Calculated properties

DFT-r2SCAN run on α-NbO2 in I41/a finished: atomic volume = 11.8 Å³ per atom [lab value: volume 11.69 Å³/atom (diffraction)]